Simulation summary

| Formula | Symmetry | experiment | Method | Formation enthalpy [eV/atom] |
|---|---|---|---|---|
| tetragonal MoSi2 (molybdenum disilicide) | I4/mmm | formation enthalpy = -131 kJ/mol (298 K, thermochemical tables) | r2SCAN | -0.46 |